First-principles data

Cu₃GeS₄ (space group Pmn2₁) was studied in r2SCAN meta-GGA, where its electronic DOS in a window of about ±0.4 eV centered on the Fermi energy equals 0.518 states/eV per atom.
PtTe₂O₆F₂ (space group P3̄) was studied in N12 (remark: doubtful: it includes the strain energy of another functional's geometry), where its formation energy equals -0.86 eV/atom.
ScMn2 (space group Fd-3m) (on the lattice of ScOs2) was studied in vdW-DF-cx, where its electronic DOS in a window of about ±0.2 eV centered on the Fermi energy equals 1.612 states/eV per atom, its spin polarization around the Fermi energy equals 39.62 % and its highest spin magnetic moment among all atomic sites equals 0.646 Bohr magnetons.
Within r2SCAN meta-GGA, AuIn₂BiSe₂ (space group I4̄m2) is found to have an electronic DOS in a window of about ±0.2 eV centered on the Fermi energy of 0.085 states/eV per atom.
hexagonal CsNiF3 (space group P63/mmc) (spins ferromagnetic) was studied in PBEsol+SOC, where its total magnetic moment per atom equals 0.40 Bohr magnetons per atom. In the lab, CsNiF3 (phase not stated) shows a saturation moment per atom of 0.12 μB (4.2 K, not the form ordering near 2.7 K).
LaAgO (space group P4/nmm) was studied in r2SCAN+D3(BJ), where its atomic volume equals 20.9 Å³/atom.
Within Stillinger-Weber (force field), cinnabar-type CdTe ([112̄0], [0001] shear strain component = +3.6%) is found to have an energy difference ΔE with respect to the unstrained lattice of -0.614 meV/atom and a σ_shear of -0.042 GPa.
Within DFT (PBEsol), K₂GeCl₆ (space group I4/m) is found to have an incompressibility of 15 GPa.
NdIr2Cd (space group Pmma) was studied in MACE-MPA-0 (machine-learned potential), where its atomic volume equals 21.6 Å³/atom.
Within SevenNet-l3i5 (machine-learned potential), Mn₃P (space group I4̄) (uniaxial strain ε = -1.6% along [001]) is found to have an atomic volume of 10.9 Å³/atom. In the lab, unstrained Mn3P (I-4) shows a volume of 12.13 Å³/atom (diffraction).
ZrCoNi₆ (space group P4/mmm) was studied in DFT (PBEsol) (remark: without LO-TO splitting), where its highest Γ-point phonon frequency equals 272 cm^-1.
AgHgAl₂O₄ (space group P6̄m2) was studied in vdW-DF-C09, where its atomic volume equals 11.7 Å³/atom.
Within DFT (PBEsol), TiC (space group P6̄m2) (remark: doubtful: the cell is unstable against strain in DFT) is found to have an elastic tensor component C11 of 370.0 GPa, an elastic tensor component C12 of 103.4 GPa, an elastic tensor component C13 of 173.3 GPa, an elastic tensor component C33 of 459.4 GPa and an elastic tensor component C44 of -75.24 GPa.
Within DFT (PBEsol), BaLi₂SiS₃Se (space group P1) (remark: doubtful: it relaxed to a cell whose proportions differ from the given one's by over 8%) is found to have a median optical transition energy E_med of 6.195 eV.
Ta₄VTi₅ (space group P4/mmm) (at the lattice parameters of Ta₄VMn₅) was studied in r2SCAN meta-GGA, where its mean nearest-neighbour distance equals 2.594 Å and its Ti-site bond distance averaged over the first neighbor shell equals 2.692 Å.
Pd was studied in MACE-MPA-0 (machine-learned potential), where its arithmetic mean of the Voigt and Reuss shear moduli equals 46.28 GPa, its modulus of elasticity (Hill average) equals 125.1 GPa, its elastic tensor component C11 equals 170.7 GPa, its elastic tensor component C12 equals 125.5 GPa, its elastic tensor component C44 equals 74.47 GPa and its Voigt-Reuss-Hill Poisson ratio ν_VRH equals 0.352. When it is measured, the shear modulus is 43.6 GPa (fcc, 298 K, annealed), the Young's modulus is 112 GPa, the C11 is 227.1 GPa (single crystal, 300 K), the C12 is 176.04 GPa (fcc, single crystal, 300 K, adiabatic), the C44 is 71.2 GPa (0 K, adiabatic) and the Poisson's ratio is 0.39 (fcc, 298 K, annealed).
CsCl-type VRu (starting prototype: CsCl) was studied in DFT-LDA, where its atomic volume equals 12.8 Å³/atom. In experiments on it, the volume is 13.37 Å³/atom (diffraction).
Ta₂NbSe₄ (space group Pm) was studied in DFT (PBEsol), where its atomic volume equals 21.1 Å³/atom.
Within DFT (PBEsol), SrRuO₃ (space group Pnma) is found to have a longest Ru–X distance (X = first-shell neighbor) of 1.982 Å.
Within r2SCAN meta-GGA, Fr₃Rb₂AgSbP (space group R3m) (at the lattice parameters of Fr₃K₂AgSbP) is found to have a mean nearest-neighbour distance of 3.226 Å and a Rb-site bond distance averaged over the first neighbor shell of 4.051 Å.
C6H17SbN2O5 (space group P-1) was studied in MACE-MPA-0+D3(BJ) (machine-learned potential), where its min. optical phonon freq. at Γ (imag. as negative) equals 38.67 cm^-1.
Hf₅Fe (space group C2/m) (uniaxial strain ε = +1.5% along [001]) was studied in r2SCAN meta-GGA, where its electronic DOS in a window of about ±0.2 eV centered on the Fermi energy equals 0.961 states/eV per atom.
Within PET-OMat-S (machine-learned potential), ordered Hg₀.₂Zn₀.₈S₀.₈Te₀.₂ (space group Imm2) is found to have an atomic volume of 23.1 Å³/atom.
Within DFT (PBEsol), Zr₂CrN (space group P6₃/mmc) (remark: not the ground state) is found to have an atomic volume of 15.1 Å³/atom.